{"compound": "marcasite-type osmium diantimonide", "measured": "volume 20.95 Å³/atom (diffraction)", "method": "PBEsol", "volume [Å3/atom]": 21}
{"compound": "trigonal tellurium", "space_group": "P3121", "measured": "volume 33.99 Å³/atom (diffraction)", "method": "PBE+D3(BJ)", "volume [Å3/atom]": 32}
{"compound": "BaCs3", "space_group": "Fm-3m", "method": "PBEsol", "volume [Å3/atom]": 91}
{"compound": "B6AlInP4As4", "space_group": "P1", "method": "PBEsol", "volume [Å3/atom]": 15}
{"compound": "MoZrLi2O6", "space_group": "R-3", "method": "MACE-MPA-0 (machine-learned potential)", "volume [Å3/atom]": 11}
{"compound": "SnZr2TiS8", "space_group": "C2/m", "method": "optB86b-vdW", "volume [Å3/atom]": 22}
{"compound": "AlBAsSb", "space_group": "R3m", "method": "PBE", "volume [Å3/atom]": 22}
{"compound": "B2 MoW", "method": "PBEsol", "volume [Å3/atom]": 16}
{"compound": "NbTaGa2O8", "space_group": "I-42d", "method": "r2SCAN", "volume [Å3/atom]": 12}
{"compound": "GaInN2", "space_group": "P3m1", "method": "PBEsol", "volume [Å3/atom]": 13}
{"compound": "GaInAl2N4", "space_group": "Pm", "method": "PBE", "volume [Å3/atom]": 12}
{"compound": "TiNbSr2O6", "space_group": "P4/mmm", "method": "PBE", "volume [Å3/atom]": 13}
{"compound": "potassium germanium iodide", "space_group": "R3m", "method": "r2SCAN", "remark": "doubtful", "volume [Å3/atom]": 45}
{"compound": "monoclinic zirconia", "measured": "volume 11.70 Å³/atom (diffraction)", "method": "PBEsol", "volume [Å3/atom]": 12}
{"compound": "wurtzite indium arsenide", "measured": "InAs (F-43m): volume 27.79 Å³/atom (diffraction)", "method": "PBEsol", "volume [Å3/atom]": 28}
{"compound": "Bi2Te3-type indium(III) telluride", "measured": "In2Te3 (F-43m): volume 35.18 Å³/atom (diffraction)", "method": "PBE+D4", "volume [Å3/atom]": 30}
{"compound": "cubic cobalt diselenide", "space_group": "Pa-3", "measured": "volume 16.76 Å³/atom (diffraction)", "method": "PBE", "volume [Å3/atom]": 17}
{"compound": "niobium pentoxide", "space_group": "Cm", "measured": "Nb2O5 (C2/c): volume 11.91 Å³/atom (diffraction)", "method": "PBEsol", "volume [Å3/atom]": 13}
{"compound": "Sn2Si3CGe4", "space_group": "Imm2", "method": "PBEsol", "volume [Å3/atom]": 22}
{"compound": "GaRuZrMg", "space_group": "F-43m", "method": "PBEsol", "volume [Å3/atom]": 17}
{"compound": "CoScTe", "space_group": "F-43m", "method": "PBE", "volume [Å3/atom]": 19}
{"compound": "W2Mo", "space_group": "Cmmm", "method": "EAM (force field)", "volume [Å3/atom]": 16}
{"compound": "Cr2SbBr2I", "space_group": "Pmm2", "method": "LDA", "volume [Å3/atom]": 25}
{"compound": "MoWO6", "space_group": "Pm", "method": "rVV10", "volume [Å3/atom]": 13}
{"compound": "SrCaMoWO8", "space_group": "I-4", "method": "SevenNet-l3i5 (machine-learned potential)", "volume [Å3/atom]": 14}
{"compound": "Pd2GeSi", "space_group": "Cm", "method": "LDA", "volume [Å3/atom]": 15}
{"compound": "GaCoAgO3", "space_group": "Pmn21", "method": "PBE", "volume [Å3/atom]": 12}
{"compound": "ZrOs", "space_group": "Pm-3m", "measured": "volume 17.37 Å³/atom (diffraction)", "method": "PET-MAD-S 1.6 (machine-learned potential)", "volume [Å3/atom]": 18}
{"compound": "ZnCd2MgS4", "space_group": "Cm", "method": "PBEsol", "volume [Å3/atom]": 23}
{"compound": "GaInAsSb", "space_group": "Pmm2", "method": "PET-OMAD-S (machine-learned potential)", "volume [Å3/atom]": 28}
{"compound": "LiAlO2", "space_group": "Pna21", "measured": "LiAlO2 (P41212): volume 10.52 Å³/atom (diffraction)", "method": "r2SCAN", "volume [Å3/atom]": 10}
{"compound": "lithium metagermanate", "space_group": "Cmc21", "measured": "volume 10.66 Å³/atom (diffraction)", "method": "PBE", "volume [Å3/atom]": 11}